Compound & Symmetry & Case & experiment & Method & Remark & Result \\
\hline
Rb3KCu2As2 & Pm & - & - & BEEF-vdW & - & formation energy -0.35 eV per atom \\
trigonal Mn2Rh3Sb & P-3m1 & - & - & AM05 & - & volume 14.5 Å³ per atom \\
VCo7 & P-6m2 & - & - & DFT (r2SCAN) & doubtful & elastic constant C13 117.2 GPa; elastic constant C33 385.0 GPa; elastic constant C44 94.64 GPa; largest spin moment on one atom 1.886 μB; Poisson's ratio (Hill average) 0.307; longitudinal speed of sound in a polycrystal 6.178 km/s \\
Gd4BiSbS4 & P4/mmm & - & - & MACE-MPA-0 (machine-learned potential) & without LO-TO splitting & highest zone-center phonon 306 cm⁻¹ \\
trigonal WPt2SSe5 & P3m1 & - & - & DFT-LDA & doubtful: it includes the strain energy of another functional's geometry & formation energy -0.33 eV per atom \\
PtN2 & Pa-3 & -1% biaxial strain in the (111) plane & - & DFT (PBEsol) & - & electron effective mass 0.72 electron masses \\
tetragonal PtPd5As & P4/mmm & +0.75% (001) biaxial strain & - & TM & - & density of states within about 0.2 eV of the Fermi level 0.657 states/eV per atom; energy relative to the unstrained cell 1.166 meV/atom; mean in-plane stress, positive in tension 1.681 GPa \\
EuAuZn2Ge & I4mm & - & - & DFT (r2SCAN) & - & bulk modulus 80 GPa \\
trigonal Eu2H3F & P-3m1 & - & - & DFT (PBEsol) & - & lowest optical phonon at the zone centre (negative if imaginary) 76.36 cm⁻¹ \\
monoclinic PbH4 & C2/c & at a pressure of 1 GPa & - & HSE06+D3 & - & longest distance from Pb to its first shell of neighbours 1.750 Å; change in volume -16.07 % \\
tetragonal LaAu2Zn2 & I4/mmm & - & - & hybrid DFT (HSE06) & without LO-TO splitting & highest zone-center phonon 156 cm⁻¹ \\
CdSnP2 chalcopyrite & - & +2% (100) biaxial strain & - & DFT (PBEsol) & - & volume 25.5 Å³ per atom \\
hexagonal Ba2SrBr6 & P-62m & - & - & hybrid DFT (HSE06) & - & calculated band gap 4.84 eV \\
orthorhombic Sc2HfNiCu2Al3 & Amm2 & - & - & MS-PBEl & doubtful: it includes the strain energy of another functional's geometry & formation energy -0.53 eV per atom \\
tetragonal VW4Ge3 & I4/mcm & -0.75% (001) biaxial strain & - & SevenNet-0 (machine-learned potential) & - & energy relative to the unstrained cell 1.580 meV/atom; mean in-plane stress, positive in tension -2.197 GPa \\
monoclinic ordered Si0.5Ge0.25Sn0.25 & P2/m & +0.5% (010) biaxial strain & - & DFT (r2SCAN) & - & volume 24.3 Å³ per atom \\
tetragonal Sr4GeTeSe4 & I4/m & - & - & hybrid DFT (HSE06) & doubtful: it includes the strain energy of another functional's geometry & formation energy -1.73 eV per atom \\
rhombohedral LiInO2 & R-3m & - & - & DFT (r2SCAN) & doubtful & hole mass (harmonic mean over directions) 1.797 m_e \\
Mo2Cu3Ni3 & P-6m2 & - & - & DFT (PBEsol) & - & density of states within about 0.2 eV of the Fermi level 1.293 states/eV per atom \\
monoclinic Ba2SrCdTe4 & P2/m & - & - & DFT-LDA & - & hole mass (harmonic mean over directions) 0.265 m_e \\
tetragonal Ni6AlSe2 & I4mm & - & - & DFT (r2SCAN) & - & formation energy -0.35 eV per atom \\
rhombohedral Ta2WCo9 & R3m & - & - & DFT-LDA & doubtful: it includes the strain energy of another functional's geometry & formation energy -0.25 eV per atom \\
Gd2S3-type Y2O3 & Pnma & at 2.5 GPa & Y2O3 (Ia-3) at ambient pressure: volume = 14.90 Å³/atom (295 K, diffraction) & hybrid DFT (HSE06) & - & volume 12.5 Å³ per atom \\
SrRu2O6 & P-31m & - & band gap = 0.4 eV (single crystal, 10 K, Ru L3 RIXS) & hybrid DFT (HSE06) & - & calculated band gap 0.00 eV \\